DFT results

| crystal | space group | case | expt. | functional | remark | result |
|---|---|---|---|---|---|---|
| NaAlSe2 | I4/mcm | - | - | DD-r2SCANH | - | calculated electronic band gap 3.99 eV |
| tetragonal Ga₂In₃P₄As | I4̄m2 | - | - | r2SCAN+D4 | doubtful: it includes the strain energy of another functional's geometry | enthalpy of formation -0.39 eV per atom |
| tetragonal GaZnMg₄ | P4/mmm | under uniaxial strain of -1.5% in the [100] direction | - | DFT-r2SCAN | doubtful | unit-cell edge length c 11.14 Å |
| triclinic NiPt₂Ti₂ZrGe₃ | P1 | P1 ordered phase, 50% dissimilar pairs | - | DFT-HSE06 | - | total energy with respect to the Cm-ordered phase -3.411 meV atom⁻¹ |
| tetragonal RuV₅Ge₂ | P4̄m2 | under uniaxial strain of -2.4% in the [100] direction | - | HSE03 | - | volume per atom 12.8 Å³ per atom |
| Sr2YTaO6 | P21/c | at 8 GPa | Sr2YTaO6 (P21/c) at ambient pressure: band gap = 4.7 eV (powder, diffuse reflectance) | DFT-HSE06 | - | calculated Eg^dir 5.617 eV |
| tetragonal Ir₄Mn₅ | I4/mmm | external pressure of 3 GPa | - | DFT-PBEsol | not the ground state; doubtful | volume per atom 12.6 Å³ per atom |
| orthorhombic Mn₃STe₂ | Imm2 | - | - | DFT-PBEsol | not the ground state | D(E) averaged from about 0.2 eV below to about 0.2 eV above EF 0.647 states/eV per atom; degree of spin polarisation around EF -43.62 %; maximum atom-resolved spin moment 4.231 μB |